DFT results

formula & space group & case & measured & functional & remark & ω_max(Γ) [1/cm] \\
\hline
tetragonal Cs2GeF2Cl4 & #139 & +3% equibiaxial strain in (001) & - & PBEsol & without LO-TO splitting & 586 \\
Hf3Si5 & P-62m & - & - & MACE-MPA-0 (machine-learned potential) & without LO-TO splitting & 373 \\
AcSCl & F-43m & -0.5% biaxial strain in the (111) plane & - & HSE12 & without LO-TO splitting & 224 \\
GeSb2S4 & R-3m & - & - & rVV10 & without LO-TO splitting & 271 \\
hexagonal La2O3 & - & - & highest zone-centre phonon = 408 cm⁻¹ (single crystal, Raman spectroscopy) & PET-OMAD-S (machine-learned potential) & doubtful: it relaxed to a cell whose proportions differ from the given one's by over 8%; without LO-TO splitting & 355 \\
monoclinic AgAl2S3I & #8 & - & - & r2SCAN & without LO-TO splitting & 463 \\
Na2AgInSe2 & P-6m2 & - & - & LDA & without LO-TO splitting & 207 \\
tetragonal YZn2Ge & #123 & (001) biaxial strain, ε∥ = +2.4%, ε⊥ = 0 & - & r2SCAN & without LO-TO splitting & 200 \\
tetragonal Li3Zn & #139 & - & - & PBEsol & without LO-TO splitting & 401 \\
AuCuHgSiS4 & I-4 & - & - & PET-MAD-S 1.6 (machine-learned potential) & without LO-TO splitting & 476 \\
B2 IrAl & Pm-3m & +2.25% biaxial strain in the (110) plane, other dimensions held & - & HSE06 & without LO-TO splitting & 279 \\
cubic Sr6ZrO8 & #225 & - & - & rigid-ion Morse (force field) & without LO-TO splitting & 682 \\
cubic V2MoFe & #225 & - & - & MACE-MPA-0 (machine-learned potential) & without LO-TO splitting & 256 \\
tetragonal AgIn3Sb2Te2 & #115 & - & - & r2SCAN & without LO-TO splitting & 181 \\
rhombohedral BeHg3TeS3 & #160 & - & - & GAM & doubtful: this method may have relaxed the cell to another structure than the given one; without LO-TO splitting & 537 \\
Co2HfSi2 & I4/mmm & - & - & PET-OMat-S (machine-learned potential) & without LO-TO splitting & 509 \\
rhombohedral In2Al3N2Sb3 & #160 & - & - & PET-OMat-S (machine-learned potential) & without LO-TO splitting & 660 \\
orthorhombic InGaS3 & #36 & - & - & HSE06+D3 & without LO-TO splitting & 396 \\
ZrTiSi2 & Amm2 & - & - & PET-MAD-S 1.6 (machine-learned potential) & without LO-TO splitting & 428 \\
tetragonal LaCoNiP2 & #119 & (001) biaxial strain, ε∥ = +2%, ε⊥ = 0 & - & r2SCAN & without LO-TO splitting & 340 \\
rhombohedral MgPb3SnS5 & #160 & -3.6% [0001] uniaxial strain, lateral dimensions fixed & - & PBEsol & without LO-TO splitting & 279 \\
hexagonal CsLiSe & #187 & - & - & PBEsol+D3(BJ) & without LO-TO splitting & 391 \\
orthorhombic FePt5 & #65 & - & - & r2SCAN & without LO-TO splitting & 200 \\
orthorhombic K3AgO2 & #72 & - & - & r2SCAN & without LO-TO splitting & 435 \\